Computed values

Y2Zr2O7 (C2/m)
functional: PBEsol
volume: 16.1 Å³ per atom

NaTlO2 (I4_1/amd)
functional: MACE-MPA-0 (machine-learned potential)
volume: 14.0 Å³ per atom

Hf2CoSi2 (C2/m)
functional: PBEsol
volume: 15.2 Å³ per atom

Ba3In4Ge2 (C2/m)
functional: PET-OMat-S (machine-learned potential)
volume: 32.7 Å³ per atom

TiWCo5RuAl4 (Pmmm)
functional: PET-OMat-S (machine-learned potential)
volume: 12.7 Å³ per atom

Zr6PtPd (I4/mmm)
functional: MACE-MPA-0 (machine-learned potential)
volume: 20.8 Å³ per atom

Hf3Zr2Ti2N7 (C2/m)
functional: r2SCAN+SOC
volume: 11.2 Å³ per atom

CdAl4As4Se (Cm)
functional: MACE-MPA-0 (machine-learned potential)
volume: 24.4 Å³ per atom

Rb5CuBiSb (R3m)
functional: r2SCAN
volume: 41.0 Å³ per atom

SnHg3S4 (P-43m)
functional: HISS+SOC
volume: 27.0 Å³ per atom

Al2In2NPAs2 (Pmm2)
functional: PET-OMAD-S (machine-learned potential)
volume: 20.9 Å³ per atom

ordered Mg0.4Cd0.4Zn0.2S (Imm2)
functional: MACE-MPA-0+D3(BJ) (machine-learned potential)
volume: 22.9 Å³ per atom

Bi3S4 (R-3m)
functional: r2SCAN+D3(BJ)
volume: 26.2 Å³ per atom

CrPd2Ag (P4/mmm)
functional: HISS
volume: 15.9 Å³ per atom

Pd6NiSn (P4/mmm)
functional: SOGGA
volume: 14.5 Å³ per atom

ordered In0.5Ga0.5Al5N5As (P1)
functional: r2SCAN
volume: 12.5 Å³ per atom

La3PSe2 (Immm)
functional: PET-OMat-S (machine-learned potential)
volume: 28.2 Å³ per atom

Li5Sc3 (Cmmm)
functional: LDA
volume: 19.3 Å³ per atom

Ir6NiGa5 (Immm)
functional: r2SCAN
remark: doubtful
volume: 13.6 Å³ per atom

LuSeH (P-6m2)
functional: SCAN+rVV10
volume: 15.2 Å³ per atom

ordered In0.5GaAl0.5Se3 (C2/c)
functional: r2SCAN
remark: doubtful: a label or description may not fit the structure that was computed
volume: 24.0 Å³ per atom

Mg2SnO4 (Cmc2_1)
functional: MACE-MPA-0 (machine-learned potential)
volume: 11.1 Å³ per atom

V2TiGa2 (P4/mbm)
functional: HSE12s
volume: 14.4 Å³ per atom

CaF2 (Fm-3m)
functional: SevenNet-0+D3(BJ) (machine-learned potential)
volume: 13.7 Å³ per atom
expt.: volume = 13.59 Å³/atom (298 K, diffraction)